First-principles data

At the DFT (LDA) level, Pt2PbSi (Pmc21) (remark: doubtful: it includes the strain energy of another functional's geometry) shows a formation energy of -0.3 eV/atom.

At the DFT (LDA) level, α-Ga (uniaxial strain ∥ [010]: +1%) shows a lowest optical phonon at the zone centre (negative if imaginary) of 59.88 cm⁻¹.

According to PBE+U, CrRh$_{2}$Ba$_{3}$O$_{9}$ (P6$_{3}$/mmc) has a formation energy of -2.3 eV/atom.

According to WC, pyrophanite (TiMnO$_{3}$) (lattice fixed to that of ZnTiO$_{3}$) has a computed band gap of 0.8 eV.

According to DFT-PBEsol, In$_{2}$Ag$_{9}$Au (Cmmm) (uniaxial strain ∥ [100]: -1.6%) (remark: doubtful) has an energy relative to the unstrained cell of 2.091 meV/atom.

According to DFT-PBE, NbHf$_{3}$N$_{4}$ (R$\bar{3}$m) (-1% biaxial strain parallel to (0001)) has a volume of 11 Å³/atom.

According to DFT-r2SCAN, ordered Sn$_{0.25}$Ge$_{0.75}$Se (C2/m) has a formation energy of -0.2 eV/atom.

At the DFT-PBE level, NiCuCa$_{2}$O$_{6}$ (P4/mmm) (remark: doubtful: it includes the strain energy of another functional's geometry) shows a formation energy of -1.3 eV/atom.

According to mBJ, PbTi$_{2}$Ba$_{3}$O$_{9}$ (Amm2) (under 4 GPa pressure) has a mean electron effective mass of 0.45 m_e.

According to DFT (LDA), ZrSiTe (P4/nmm) (+0.5% biaxial strain parallel to (100)) has a computed band gap of 0.0 eV.

At the PET-OMat-S (machine-learned potential) level, ZrTi$_{2}$CrN$_{4}$ (P2/m) (remark: without LO-TO splitting) shows a highest zone-center phonon frequency of 614 cm-1.

At the MACE-MPA-0 (machine-learned potential) level, 2H-Au (applied [1$\bar{1}$00]–[0001] shear of +3.6%) shows a lowest optical phonon at the zone centre (negative if imaginary) of 37.15 cm⁻¹.

At the PET-OMAD-S (machine-learned potential) level, fcc Rh (under 6 GPa pressure) shows a volume of 13 Å³/atom. Measurements on Rh (Fm-3m) at ambient pressure find a volume of 13.75 Å³/atom (diffraction).

According to DFT-PBE, ordered Hf$_{0.5}$Zr$_{0.5}$NbN$_{2}$ (Pmmm) has a lattice constant a of 3.174 Å, a lattice constant b of 4.494 Å, a lattice constant c of 6.364 Å, a density of 9.356 g/cm³, a mean distance to the nearest neighbour of 2.235 Å and a shortest distance from Zr to its first shell of neighbours of 2.247 Å.

According to DFT-PBE, Al$_{3}$Ga$_{4}$P$_{7}$ (R3m) (+2% (0001) biaxial strain, out-of-plane dimension fixed) has a computed smallest direct gap of 1.391 eV.

According to DFT-PBEsol, MnNiLa$_{2}$S$_{6}$ (Fm$\bar{3}$m) (under 2.5 GPa pressure) has a computed band gap of 0.0 eV.

According to RPBE+D3, zinc-blende GaP (F-43m) has a Poisson's ratio (Hill average) of 0.249, a Vickers hardness (empirical estimate) of 7.424 GPa, a longitudinal speed of sound in a polycrystal of 6.086 km/s, a transverse speed of sound in a polycrystal of 3.519 km/s and an elastic Debye temperature of 421.1 K. In experiments on it, the Poisson's ratio is 0.31 (single crystal), the Vickers hardness is 9.4 GPa (50 g load), the longitudinal speed of sound is 6.32 km/s (298 K), the transverse speed of sound is 3.75 km/s and the Debye temperature is 446 K (sphalerite).

At the CHGNet 0.3.0 (machine-learned potential) level, B2 RhTi shows a volume of 15 Å³/atom. Experimentally, RhTi (P4/mmm) has a volume of 14.95 Å³/atom (diffraction).

According to DFT-r2SCAN, h-BN (P6$_{3}$/mmc) has a mean electron effective mass of 0.55 m_e.

At the SevenNet-l3i5 (machine-learned potential) level, ordered NaTa$_{0.5}$Nb$_{0.5}$O$_{3}$ (R3) (remark: without LO-TO splitting) shows a highest zone-center phonon frequency of 892 cm-1.

At the DFT-PBEsol level, Mn3Ga (Pm-3n) (+1% uniaxial strain along [111], other dimensions held) shows a net magnetic moment of 0.2 μB/atom. When unstrained Mn3Ga (D022, I4/mmm) is measured, the saturation moment per atom is 0.26 μB.

According to MEAM (force field), wurtzite AlN (P6$_{3}$mc) has a volume of 10 Å³/atom. When AlN (P63mc) is measured, the volume is 10.43 Å³/atom (diffraction).

According to PET-OMat-S (machine-learned potential), ordered MgSi$_{0.5}$Ge$_{0.5}$O$_{3}$ (R3) has a bulk modulus of 175 GPa.

At the DFT-PBEsol level, double perovskite NbYBa$_{2}$O$_{6}$ (+1.5% (001) biaxial strain, out-of-plane dimension fixed) (remark: doubtful) shows a hole mass (harmonic mean over directions) of 1.457 m_e.

At the PET-OMAD-S+D3(BJ) (machine-learned potential) level, PbZrBa$_{2}$O$_{6}$ (P4/mmm) (+3% biaxial strain parallel to (001)) shows a volume of 16 Å³/atom.

According to PET-OMat-S (machine-learned potential), Sb$_{3}$N$_{5}$ (Imm2) (remark: without LO-TO splitting) has a highest zone-center phonon frequency of 811 cm-1.

At the DFT-r2SCAN level, ordered Sn$_{0.25}$Si$_{0.75}$ (P3m1) (lattice fixed to that of GeSi$_{3}$) shows a density of states within about 0.2 eV of the Fermi level of 0.083 states/eV per atom, a shear modulus (Hill average) of 48.21 GPa, a Young's modulus (Hill average) of 128.3 GPa, an elastic constant C11 of 193.6 GPa, an elastic constant C12 of 102.2 GPa and an elastic constant C13 of 72.95 GPa.

At the DFT-PBE level, Ba2TiSnO6 (P4/mmm) (-1.2% uniaxial strain along [001]) shows a mean transverse strain of 0.316 %.

According to LAK, Hg$_{2}$AsF (P$\bar{6}$m2) (-0.75% biaxial strain parallel to (0001)) has a density of states within about 0.2 eV of the Fermi level of 0.249 states/eV per atom and a mean Fermi velocity of 6.444 10⁵ m/s.

According to DFT-PBE, CsRbLi4Cl6 (C2/m) (+1% biaxial strain in the (001) plane) has a lattice constant a of 6.971 Å, a lattice constant b of 12.71 Å, a lattice constant c of 6.888 Å, a density of 2.549 g/cm³, a mean distance to the nearest neighbour of 2.593 Å and a shortest distance from Rb to its first shell of neighbours of 3.444 Å.

At the DFT-PBE level, Co$_{2}$Fe$_{2}$N (P4/mmm) (-3.6% biaxial strain parallel to (001)) shows a volume of 10 Å³/atom.

According to LAK, HfMgO$_{3}$ (Cmce) (remark: doubtful: it includes the strain energy of another functional's geometry) has a formation energy of -3.5 eV/atom.